Calculated properties

We ran MACE-MPA-0+D3(BJ) (machine-learned potential) on In4NPAs2 in I-4 and found that its volume is 24 Å³ per atom.
When Fe₂Se₃O₉ in P6₃/m ([0001] axis strained by +3%, remaining dimensions unchanged) is calculated with PBEsol (remark: not the ground state), the magnetic moment is 0.7 μB per atom.
We ran PET-OMAD-S (machine-learned potential) on Ag5CdGe2 in Pmm2 and found that its volume is 17 Å³ per atom.
When TiHfPb₂O₆ in Pmm2 is calculated with r2SCANh, the computed smallest direct gap is 3.529 eV.
When Ni₃CoSi₈ in R3̄m is calculated with GFN1-xTB (tight binding), the volume is 15 Å³ per atom.
When ZnAgZrC₂ in I4̄m2 (at 1.5 GPa) is calculated with PBE (remark: without LO-TO splitting), the highest zone-center phonon is 621 cm⁻¹.
When spinel ZnIn2O4 in Fd-3m is calculated with PBE (remark: doubtful), the Poisson's ratio (Hill average) is 0.312 and the longitudinal speed of sound in a polycrystal is 5.740 km/s.
We ran PBE+U on VLi₃P₂O₈ in C2/m and found that its lattice constant a is 8.204 Å, its lattice constant b is 5.478 Å, its lattice constant c is 6.243 Å and its β of the conventional cell is 90.30 °.
When Ni₃Ag₃Mn₂ in P4̄m2 is calculated with PBE, the magnetic moment is 1.2 μB per atom.
When zinc-blende SiGe in F-43m is calculated with rSCAN, the volume is 21 Å³ per atom.
We ran PET-OMat-S (machine-learned potential) on γ-MoC and found that its volume is 10 Å³ per atom.
When Ti9Nb in P-6m2 is calculated with rev-vdW-DF2 (remark: doubtful: it includes the strain energy of another functional's geometry), the formation energy is 0.0 eV per atom.
We ran PBE+D4 on AlIn₂P₂As in P3m1 and found that its lowest optical phonon at the zone centre (negative if imaginary) is 43.33 cm⁻¹.
When Pd₂Pt in I4/mmm (uniaxial [100] strain of +2%) is calculated with PBE, the lattice constant c is 11.69 Å, the density is 14.62 g/cm³, the mean distance to the nearest neighbour is 2.785 Å, the shortest distance from Pt to its first shell of neighbours is 2.786 Å, the longest distance from Pt to its first shell of neighbours is 2.844 Å and the mean transverse strain is -0.760 %.
We ran LDA on In₄NAs₃ in Pmm2 (under biaxial strain of -2% in the (010) plane) and found that its volume is 23 Å³ per atom.
When rock-salt ZnO in Fm3̄m (biaxially strained by +1.6% in the (001) plane, cell otherwise fixed) is calculated with PBEsol, the lowest optical phonon at the zone centre (negative if imaginary) is 182.0 cm⁻¹, the mean electronic relative permittivity is 5.580 and the long-wavelength refractive index (mean over directions) is 2.362. Experimentally, unstrained ZnO (P63mc) has an electronic permittivity of 3.72. Experimentally, unstrained ZnO (zincite, P63mc) has a refractive index of 2.013 (at 589 nm).
When LaPdInO4 in I4mm (at 8 GPa) is calculated with MACE-MPA-0 (machine-learned potential), the volume is 13 Å³ per atom.
When a two-dimensional crystal of Sb₂STe₂ (strained -2.4% along both in-plane axes) is calculated with PBE, the ionization energy is 5.0 eV.
We ran HSE06@PBE on CdI2-type MgI₂ in P3̄m1 (under biaxial strain of +1.2% in the (0001) plane) and found that its computed smallest direct gap is 4.559 eV.
When face-centered cubic Ru is calculated with PBE, the density of states within about 0.2 eV of the Fermi level is 1.116 states/eV per atom, the mean Fermi velocity is 6.648 10⁵ m/s, the shear modulus (Hill average) is 179.5 GPa, the Young's modulus (Hill average) is 450.9 GPa, the elastic constant C11 is 464.8 GPa and the elastic constant C12 is 229.1 GPa. Experimentally, Ru (P63/mmc) has a shear modulus of 172 GPa and a Young's modulus of 414 GPa (annealed).
We ran LAK on cubic ScN and found that its bulk modulus is 224 GPa. As measured, it has a bulk modulus of 221 GPa (powder, synchrotron XRD in a diamond anvil cell to 53.9 GPa).
When Nb₂Zr₇ in P6̄m2 is calculated with r2SCAN (remark: doubtful: it includes the strain energy of another functional's geometry), the formation energy is 0.1 eV per atom.
When a two-dimensional crystal of MnI₂ is calculated with WC, the magnetic moment is 1.7 μB per atom.
We ran LDA on CSi7 in P3m1 (at 6 GPa) and found that its density of states within about 0.2 eV of the Fermi level is 0.110 states/eV per atom.